Calculated properties

| Compound | Space group | System | experiment | Theory | Remark | Result |
|---|---|---|---|---|---|---|
| Y5HfN6 | C2/m | P = 10 GPa | - | r2SCAN | - | lattice constant a 5.811 Å; lattice constant b 10.06 Å; lattice constant c 5.806 Å; density 7.339 g/cm³; mean distance to the nearest neighbour 2.310 Å; shortest distance from N to its first shell of neighbours 2.266 Å |
| ScPd6Te | P4/mmm | - | - | PBEsol | - | elastic constant C33 217.3 GPa; elastic constant C44 67.81 GPa; Poisson's ratio (Hill average) 0.343; longitudinal speed of sound in a polycrystal 4.779 km/s; transverse speed of sound in a polycrystal 2.337 km/s; elastic Debye temperature 311.8 K |
| Al3Ga3Sb4As2 | P3m1 | - | - | PET-OMat-S (machine-learned potential) | - | shear modulus (Hill average) 30.43 GPa; Young's modulus (Hill average) 76.03 GPa; elastic constant C11 95.03 GPa; elastic constant C12 30.17 GPa; elastic constant C13 24.79 GPa; elastic constant C33 105.6 GPa |
| PdNiIn2Bi | P3m1 | +0.75% biaxial strain in the (10-10) plane | - | r2SCAN | - | volume 20.8 Å³ per atom |
| ZrSn2S4Se2 | C2/m | under biaxial strain of +3% in the (001) plane, other dimensions fixed | - | HSE06+D3 | - | calculated band gap 1.11 eV |
| Hf3TiBi2As2 | P-3m1 | P-3m1 ordered phase, 50% dissimilar pairs | - | PET-MAD-S 1.6 (machine-learned potential) | - | shear modulus (Hill average) 58.02 GPa; Young's modulus (Hill average) 146.8 GPa; highest zone-centre vibration of the computed cell 276.5 cm⁻¹; energy relative to the P3m1 order -1.135 meV/atom; Poisson's ratio (Hill average) 0.265; longitudinal speed of sound in a polycrystal 4.061 km/s |
| Mg3CdHfO6 | R3m | - | - | PBEsol | - | volume 13.1 Å³ per atom |
| In6TeSe2S3 | P3m1 | - | - | r²SCAN+D4 | - | volume 29.1 Å³ per atom |
| V4Au | Fmmm | - | - | r2SCAN | - | volume 14.2 Å³ per atom |
| Ru3CoAgAl4 | Fmm2 | - | - | r2SCAN | - | net magnetic moment 0.31 μB per atom |
| Y3Ni2Cu3 | P-62m | - | - | r2SCAN | - | volume 18.2 Å³ per atom |
| Mn2Au3 | I4/mmm | - | - | rSCAN | - | volume 16.7 Å³ per atom |
| Cu3AsS4 | Pc | - | - | LDA | - | density of states within about 0.4 eV of the Fermi level 0.600 states/eV per atom |
| Ti4N3 | I4/mmm | P = 2.5 GPa | - | r2SCAN | - | density of states within about 0.2 eV of the Fermi level 0.524 states/eV per atom |
| C16H12O2Se9 | P-1 | - | - | rVV10 | doubtful | mean electron effective mass 6.55 electron masses |
| Y2TaCo2 | Immm | under biaxial strain of +3% in the (001) plane, other dimensions fixed | - | SevenNet-0 (machine-learned potential) | - | energy relative to the unstrained cell 15.97 meV/atom; mean in-plane stress, positive in tension 3.647 GPa |
| CO2 | Pbcn | P = 3 GPa | CO2 (Pa-3) at ambient pressure: volume 14.82 Å³/atom (150 K, diffraction) | vdW-DF3-opt2 | - | volume 11.8 Å³ per atom |
| NaYPo2 | R-3m | - | - | r2SCAN | - | volume 34.0 Å³ per atom |
| C10H8N2S2 | P21/c | P = 6 GPa | - | DSH | - | calculated smallest direct gap 4.086 eV |
| CrFeAl | I4mm | - | - | PBEsol | - | formation energy -0.20 eV per atom |
| YbCd2P2 | P-3m1 | - | - | PBEsol | doubtful: the average over energy may be far from the value at the Fermi level itself, and can even change the other way | density of states within about 0.2 eV of the Fermi level 0.596 states/eV per atom |
| TiNbSi4 | F222 | -3.6% [010] uniaxial strain | - | PBEsol | - | volume 13.7 Å³ per atom |
| SrScAg2Ga2 | P-3m1 | - | - | PBEsol | - | volume 21.5 Å³ per atom |
| FeCoPd4Ni10 | C2/m | +0.5% [010] uniaxial strain | - | BEEF-vdW | - | density of states within about 0.4 eV of the Fermi level 1.226 states/eV per atom; spin polarisation near the Fermi level -57.79 %; largest spin moment on one atom 2.749 μB |
| Mg2CdHgTe4 | I-4 | (001) in-plane biaxial strain of -1.5% | - | PET-OMat-S (machine-learned potential) | - | energy relative to the unstrained cell 1.783 meV/atom; mean in-plane stress, positive in tension -0.550 GPa |
| HfTi2Se6 | C2/m | - | - | MACE-MPA-0 (machine-learned potential) | - | volume 24.3 Å³ per atom |
| Co4NiAl5 | P4/mmm | - | - | PET-OMat-S (machine-learned potential) | - | shear modulus (Hill average) 83.34 GPa; Young's modulus (Hill average) 215.0 GPa; elastic constant C11 238.5 GPa; elastic constant C12 127.0 GPa; elastic constant C13 149.5 GPa; elastic constant C33 208.2 GPa |
| W4Mo3 | I4/mmm | [110] axis strained by +2%, remaining dimensions unchanged | - | EAM (force field) | - | energy relative to the unstrained cell 9.135 meV/atom; uniaxial stress, positive in tension 9.065 GPa |
| C12H12S4 | P21/c | - | - | r²SCAN+D3(BJ) | - | hole mass (harmonic mean over directions) 0.858 m_e |
| Ta2TiSi3C6 | P3m1 | (11-20) in-plane biaxial strain of +2% | - | r2SCAN | - | volume 12.4 Å³ per atom |
| K3SbO4 | Imm2 | - | - | SCAN | - | mean electron effective mass 0.52 electron masses |
| Ta2CoNiSi4 | Pm | - | - | HSE06 | - | volume 12.9 Å³ per atom |